DFT results

According to r²SCAN, ordered ScTe0.5Se0.5 (space group No. 166) (on the lattice of Bi2TeSe) (remark: doubtful) has a Fermi velocity averaged over the Fermi surface of 2.374 10⁵ m/s.
At the PBEsol level, ZrTiN2 (space group P-6m2) (started as P3m1) (remark: doubtful) shows a Fermi velocity averaged over the Fermi surface of 4.263 10⁵ m/s.
According to r²SCAN, TiNbRu2 (space group No. 225) (at 15 GPa) has a Fermi velocity averaged over the Fermi surface of 3.862 10⁵ m/s.
According to PBE+SOC, Mo2GeC (space group No. 156) has a Fermi velocity averaged over the Fermi surface of 1.565 10⁵ m/s.
According to SCAN, L12 Ni3Fe (remark: doubtful) has a Fermi velocity averaged over the Fermi surface of 3.909 10⁵ m/s.
At the PBE level, GaAlNSb (space group No. 187) shows a Fermi velocity averaged over the Fermi surface of 2.962 10⁵ m/s.
In experiments on NbN (Fm-3m), the shear modulus is 165 GPa (Voigt average of elastic constants measured by neutron scattering), the Young's modulus is 360 GPa (cubic, 298 K), the C12 is 134 GPa (295 K, neutron scattering) and the C44 is 117 GPa (295 K, neutron scattering). In experiments on NbN (hexagonal epsilon-NbN, P63/mmc), the transverse speed of sound is 4.91 km/s (ceramic, 300 K, ultrasonic interferometry). At the PBEsol level, NbN (space group Fm-3m) shows a Fermi velocity averaged over the Fermi surface of 9.002 10⁵ m/s, a GH of 136.9 GPa, a Hill-averaged Young's modulus of 361.7 GPa, a C12 of 146.4 GPa, a C44 of 79.75 GPa and a vt (polycrystal) of 4.022 km s⁻¹.
At the PW91 level, NaSn3 (space group No. 221) (remark: doubtful) shows a Fermi velocity averaged over the Fermi surface of 7.060 10⁵ m/s.
According to PBEsol+SOC, WVSi2 (space group No. 25) (remark: doubtful) has a Fermi velocity averaged over the Fermi surface of 3.278 10⁵ m/s.
According to PBEsol, CuInS2 (space group No. 166) has a Fermi velocity averaged over the Fermi surface of 3.911 10⁵ m/s.
According to AM05, CuSc (space group No. 63) (remark: doubtful) has a Fermi velocity averaged over the Fermi surface of 2.586 10⁵ m/s.
When Fe3Al (ordered bcc, Fm-3m) at ambient pressure is measured, the ordered moment is 2.14 μB (for Fe, Fe site with eight Fe neighbours). At the WC level, Fe3Al (space group No. 225) (at 5 GPa) shows a Fermi velocity averaged over the Fermi surface of 2.238 10⁵ m/s and a highest spin magnetic moment among all atomic sites of 2.259 Bohr magnetons.